Simulation summary

Calculations on a 2D sheet of MoTe4W (both in-plane lattice constants changed by +1.2%) with HSE06@PBE yield a calculated smallest direct gap of 1.439 eV.
Calculations on CCo4Fe4O in Pmmm, no. 47 with GGA-PBEsol yield a density of 7.894 g/cm³, a mean distance to the nearest neighbour of 1.997 Å, a lattice constant a of 3.721 Å, a lattice constant b of 3.725 Å, a lattice constant c of 7.394 Å and a mean distance from the Co site to its 2 nearest neighbours of 1.855 Å.
Calculations on Al4As5Ga in Cm, no. 8 with PET-MAD-S 1.6+D3(BJ) (machine-learned potential) yield an energy of formation of -0.57 eV/atom.
Calculations on Se2Sn in Fd-3m, no. 227 with DFT-LDA yield a density of 6.007 g/cm³, a mean distance to the nearest neighbour of 2.694 Å, a lattice constant a of 10.70 Å and a mean distance from the Se site to its 3 nearest neighbours of 2.694 Å. In the lab, Se2Sn (trigonal, P-3m1) shows a density of 6.01 g/cm³.
Calculations on rock-salt SSc with GGA-PBE (remark: without LO-TO splitting) yield a top optical phonon of 304 cm-1.
Calculations on Al2GaInO6 in P-3m1, no. 164 with SCAN yield a hole mass (harmonic mean over directions) of 1.500 m_e.
Calculations on InN6Sc5 in P2/m, no. 10 (+2% strain along [010], no Poisson relaxation) with GGA-PBE (remark: doubtful) yield an energy relative to the unstrained cell of 5.343 meV/atom.
Calculations on MgMo in Pm-3m, no. 221 (using the TiMg cell parameters) with GGA-PBE yield a density of states within about 0.2 eV of the Fermi level of 1.626 states/eV per atom, a mean Fermi velocity of 3.562 10⁵ m/s, a spin polarisation near the Fermi level of 25.04 %, an elastic constant C11 of -0.87 GPa, an elastic constant C12 of 77.70 GPa and an elastic constant C44 of 62.08 GPa.
Calculations on AgCo3 in P-6m2, no. 187 with DFT-LDA yield a calculated band gap of 0.00 eV.
With GGA-PBEsol, we obtain for SiSr in Cmcm, no. 63 a volume of 26.8 Å³/atom. When SiSr (Cmcm) is measured, the volume is 27.64 Å³/atom (diffraction).
Calculations on a 2D sheet of GeSSe (both in-plane lattice constants changed by -2%) with GGA-PBEsol (remark: doubtful) yield a work function of 5.61 eV.
With GFN1-xTB (tight binding), we obtain for AlAs2Ga in P3m1, no. 156 (under biaxial strain of -1% in the (0001) plane) (remark: without LO-TO splitting) a top optical phonon of 333 cm-1.
With GGA-PBE, we obtain for Au6CdZrSe6 in R3 a mean electron mass of 0.22 m_e.
Calculations on InSbSe4 in Cmmm with r²SCAN yield a calculated band gap of 0.00 eV.
With PBE+D3(BJ), we obtain for Sn3S2Se4 in R3 an elastic constant C13 of 16.36 GPa, an elastic constant C33 of 30.85 GPa, an elastic constant C44 of 10.84 GPa and a Poisson's ratio (Hill average) of 0.252.
With MACE-MPA-0 (machine-learned potential), we obtain for Ag5Br2P in R-3m, no. 166 a lowest optical phonon at the zone centre (negative if imaginary) of 18.57 cm⁻¹.
With GGA-PBE, we obtain for a sheet of Ta2SiS2 a density of states within about 0.2 eV of the Fermi level of 0.334 states/eV per atom and a mean in-plane Young's modulus of the sheet of 117.0 N/m.
With GGA-PBEsol, we obtain for AsGaScV in Pmn21, no. 31 (remark: doubtful) a shortest distance from As to its first shell of neighbours of 2.555 Å.
With PBEsol+U, we obtain for Cd3MgO6Zn2 in Cm, no. 8 (under biaxial strain of -0.8% in the (001) plane) a calculated band gap of 0.41 eV.
Calculations on rutile-type O2Si with r²SCAN yield a shear modulus (Hill average) of 226.5 GPa, a Young's modulus (Hill average) of 546.6 GPa, an elastic constant C11 of 452.9 GPa, an elastic constant C12 of 202.7 GPa and an elastic constant C13 of 195.6 GPa. In the lab, it shows a shear modulus of 220 GPa (ultrasonic sound velocities), a Young's modulus of 536.16 GPa (stishovite, 298 K, isotropic aggregate average from single-crystal elastic constants), a C11 of 453 GPa (stishovite (rutile structure), 298 K), a C12 of 199 GPa (single crystal, Brillouin scattering) and a C13 of 203 GPa (stishovite (rutile structure), 298 K).
Calculations on Al2O6TiY in P-3m1, no. 164 ([1-100]–[0001] shear strain: +6.75%) with DFT-LDA (remark: doubtful: the average over energy may be far from the value at the Fermi level itself, and can even change the other way) yield a density of states within about 0.2 eV of the Fermi level of 0.314 states/eV per atom.
With GGA-PBEsol, we obtain for CdNaSb in Pnma, no. 62 (remark: without LO-TO splitting) a top optical phonon of 154 cm-1.
With PBE+D3(BJ), we obtain for AsSbSeTe2 in R3m, no. 160 a volume of 27.5 Å³/atom.
With GGA-PBE, we obtain for Al2AsP in R3m, no. 160 a hole mass (harmonic mean over directions) of 0.279 m_e, a shear modulus (Hill average) of 43.31 GPa, a Young's modulus (Hill average) of 108.9 GPa, an elastic constant C11 of 140.3 GPa and an elastic constant C12 of 46.05 GPa.
With PBE+D3(BJ), we obtain for Mo2S3Se in P3m1, no. 156 (+2.4% [1-100] uniaxial strain) a volume of 18.1 Å³/atom.
Calculations on GaInSc2Se6 in P-3m1, no. 164 with GGA-PBE yield a lowest optical phonon at the zone centre (negative if imaginary) of 26.72 cm⁻¹.
With HSE, we obtain for Ba2O6TiZr in Fm-3m, no. 225 (under biaxial strain of +4.5% in the (001) plane) a calculated smallest direct gap of 3.425 eV.
Calculations on Ga4SSe3 in P3m1, no. 156 with rev-vdW-DF2 yield an energy of formation of -0.59 eV/atom.
With GGA-PBEsol, we obtain for a 2D sheet of GeMgO4Sn2 (remark: without LO-TO splitting) a top optical phonon of 598 cm-1.
Calculations on Ga2NP in Cm, no. 8 (+0.5% [001] uniaxial strain) with PET-OMAD-S (machine-learned potential) yield an energy relative to the unstrained cell of 0.196 meV/atom and a uniaxial stress, positive in tension of 0.805 GPa.
Calculations on Ge2S3SeSn2 in Pm, no. 6 (at a pressure of 6 GPa) with PET-OMat-S (machine-learned potential) yield a volume of 21.3 Å³/atom.
Calculations on C2NbTa in Imma, no. 74 with r²SCAN yield an energy of formation of -0.72 eV/atom.